Computed values

r2SCAN meta-GGA run on orthorhombic Lu₂Au₃Al₅ [Cmc2₁] finished: formation energy = -0.68 eV/atom
r2SCAN meta-GGA run on Ca2Y2TeSe3 [I4/mmm] finished: formation energy = -2.00 eV/atom
r2SCAN meta-GGA run on monoclinic ZnAl₃GeN₅ [Cm] finished: total magnetic moment per atom = 0.00 μ_B/atom
r2SCAN meta-GGA run on YWN3 [R-3] finished: compression modulus = 189 GPa
r2SCAN meta-GGA run on trigonal Sr₂Al₂TiGeO₆(BO₃)₂ [P3̄] finished: modulus of rigidity = 52 GPa, Young modulus = 136 GPa
r2SCAN meta-GGA run on chalcopyrite MgSiN₂ finished: computed min. direct gap = 4.28 eV; vs experiment: MgSiN2 (Pna21): smallest direct gap = 6.35 eV (film, optical transmittance)
HSE06 hybrid DFT run on monoclinic BaTeF₆ [P2₁/c] finished: computed energy gap = 6.57 eV
r2SCAN meta-GGA run on Fe3Al2Si3 [P-1] finished: compression modulus = 187 GPa; vs experiment: bulk modulus = 152 GPa (polycrystal, 98% dense, ultrasonic sound velocities)
r2SCAN meta-GGA run on CsAuAl2Te4 [C2/c] finished: volume per atom = 40.2 A^3/atom
r²SCAN+U+rVV10 run on VO2F [C2/m] finished: total magnetic moment per atom = 0.00 μ_B/atom
r2SCAN meta-GGA run on triclinic Tb₄Ti₃O₁₂ [P1̄] (remark: 4f moments left out) finished: total magnetic moment per atom = 0.00 μ_B/atom
r²SCAN+U run on GaCrF6 [Imma] finished: formation energy = -2.96 eV/atom
r2SCAN meta-GGA run on ZnGa4Se5 [P3m1] finished: computed Kane energy parameter of the lowest vertical band-to-band transition = 2.36 eV
r2SCAN meta-GGA run on NaSc2AsS2 [R-3m] finished: volume per atom = 20.6 A^3/atom
HSE06+D3 run on orthorhombic HfGeTe₄ [Cmc2₁], temperature: 300 finished: highest principal lattice thermal conductivity at 300 K from the Peierls–Boltzmann equation with the HSE06 hybrid functional = 6.57 W/m-K, direction-averaged LTC in the isotopically pure limit at 300 K (phonon BTE at the HSE06 level) = 3.85 W/m-K, fractional four-phonon scattering rate Γ4/Γ_tot of heat-carrying phonons at 300 K from the HSE06 Boltzmann transport equation (BTE) = 3.7 %, mean free path above which phonons carry half of the heat at 300 K (Boltzmann transport, HSE06) = 47.5 nm, HSE06 lattice thermal conductivity in the a direction at 300 K from the phonon BTE = 6.57 W/m-K, bb component of the lattice thermal conductivity tensor at 300 K (BTE with HSE06 force constants) = 1.70 W/m-K
r2SCAN meta-GGA run on Ho6PoO12 [R-3] finished: volume per atom = 13.7 A^3/atom